{"compound": "Ga4BSb5", "space_group": "I-4m2", "method": "r2SCAN", "remark": "doubtful: the gap is so narrow that the bands may be crossed or inverted", "calculated band gap [eV]": 0.12}
{"compound": "CdI2-type TiTe2", "method": "HSE12+SOC", "calculated band gap [eV]": 0.00, "measured": "band gap 0 eV (metallic, no gap)"}
{"compound": "Cs4Br2IClF4", "space_group": "Amm2", "method": "r2SCAN+SOC", "calculated band gap [eV]": 2.55}
{"compound": "MgHg4STe4", "space_group": "Imm2", "method": "HSE06", "calculated band gap [eV]": 0.30}
{"compound": "HfV2Rh9", "space_group": "P-3m1", "method": "HSE06", "calculated band gap [eV]": 0.00}
{"compound": "Sn4PbSeTe4", "space_group": "R3m", "method": "HSE12", "calculated band gap [eV]": 0.61}
{"compound": "TaWAu8", "space_group": "Cmmm", "method": "HISS", "calculated band gap [eV]": 0.00}
{"compound": "SrInAlTe2Se2", "space_group": "Pnc2", "method": "PBEsol", "calculated band gap [eV]": 0.91}
{"compound": "HfNb2O7", "space_group": "Pa-3", "system": "at 6 GPa", "method": "HSE06", "calculated band gap [eV]": 5.75}
{"compound": "BaLaCuO4", "space_group": "I4mm", "system": "(001) in-plane biaxial strain of +1%", "method": "HSE06", "remark": "doubtful: it relaxed to a cell whose proportions differ from the given one's by over 8%", "calculated band gap [eV]": 0.00}
{"compound": "Pd3Au", "space_group": "I4/mmm", "system": "at 2 GPa", "method": "HSE06", "calculated band gap [eV]": 0.00}
{"compound": "RbCs2NbO4", "space_group": "I-42m", "method": "HSE06", "calculated band gap [eV]": 4.50}
{"compound": "CsK2TlCl4", "space_group": "P2/m", "method": "LDA", "calculated band gap [eV]": 3.75}
{"compound": "CsRbSe", "space_group": "F-43m", "system": "on the lattice of CsRbTe", "method": "HSE06", "calculated band gap [eV]": 2.28}
{"compound": "MgCdZn2Te2Se2", "space_group": "C2", "method": "HSE06", "calculated band gap [eV]": 2.19}
{"compound": "LaSn2", "space_group": "I41/amd", "method": "HSE06", "calculated band gap [eV]": 0.00}